{"formula": "Zn6AlSn", "sg": "R-3m", "xc": "DFT-PBE", "volume [Å³/atom]": 18.1}
{"formula": "Al2PAs", "sg": "R3m", "case": "-1% biaxial strain in the (0001) plane", "xc": "DFT-r2SCAN", "computed smallest direct gap [eV]": 2.559}
{"formula": "SiGe", "sg": "R-3m", "xc": "GFN1-xTB (tight binding)", "elastic constant C44 [GPa]": 35.87}
{"formula": "TiHfN2", "sg": "P4/mmm, tetragonal", "xc": "DFT-PBE", "elastic constant C13 [GPa]": 109.4, "elastic constant C33 [GPa]": 593.5, "elastic constant C44 [GPa]": 137.5, "Poisson's ratio (Hill average)": 0.238, "longitudinal speed of sound in a polycrystal [km/s]": 7.117, "transverse speed of sound in a polycrystal [km/s]": 4.175}
{"formula": "IrRu", "sg": "R-3m, rhombohedral", "xc": "MACE-MPA-0 (machine-learned potential)", "volume [Å³/atom]": 14.2}
{"formula": "Cu3Te2", "sg": "P4mm", "case": "+1.5% biaxial strain in the (001) plane", "xc": "DFT-PBE", "density of states within about 0.2 eV of the Fermi level [states/eV per atom]": 0.410}
{"formula": "Nb5ZrC6", "sg": "C2/m, monoclinic", "xc": "DFT-PBE", "energy of formation [eV/atom]": -0.67}
{"formula": "zirconium(IV) chloride", "sg": "P2/c, monoclinic", "case": "at 6 GPa", "xc": "r²SCAN+D3(BJ)", "mean electron mass [m_e]": 1.26}
{"formula": "rock-salt zirconium mononitride", "case": "+4.5% biaxial strain in the (110) plane", "observed": "unstrained ZrN (Fm-3m): volume 11.99 Å³/atom (diffraction)", "xc": "DFT-r2SCAN", "volume [Å³/atom]": 12.8}
{"formula": "HgCdS2", "sg": "P3m1, trigonal", "case": "-2.4% biaxial strain in the (10-10) plane", "xc": "DFT-PBEsol", "remark": "without LO-TO splitting", "top optical phonon [cm-1]": 298}
{"formula": "Bi2Y2PCl", "sg": "P3m1, trigonal", "xc": "optB88-vdW", "computed band gap [eV]": 0.00}
{"formula": "hexagonal tungsten monocarbide", "sg": "P-6m2, hexagonal", "case": "at 4 GPa", "observed": "WC (P-6m2) at ambient pressure: band gap 0 eV (a metal, no gap)", "xc": "DFT-PBEsol", "computed band gap [eV]": 0.00}